First-principles data

compound & system & functional & result & experiment \\
\hline
3R-CuGaO$_2$ & - & DFT-PBEsol & volume 10.9 A^3/atom & volume = 11.32 Å³/atom (diffraction) \\
phi-AgIn$_2$ & (100)-plane biaxial strain: +3.6%, cell clamped out of plane & DFT-PBEsol & density of states within about 0.2 eV of the Fermi energy 0.407 states/eV per atom; mean biaxial stress (tension positive) 4.456 GPa & - \\